rutile-type ZrO2 (space group P42/mnm), +3.6% biaxial strain in the (001) plane, other dimensions held
functional: PBEsol
theoretical min. direct gap: 3.452 eV
measured: unstrained ZrO2 (monoclinic, P21/c): smallest direct gap = 5.3 eV (electron energy loss spectroscopy)

NbMoS4 (space group P-6m2), +1% uniaxial strain along [11-20], other dimensions held
functional: PBE+D3(BJ)
nearest-neighbor distance averaged over all atoms: 2.431 Å
shortest Mo–neighbor distance in the first coordination shell: 2.413 Å
maximum distance from Mo to its first-shell neighbors: 2.421 Å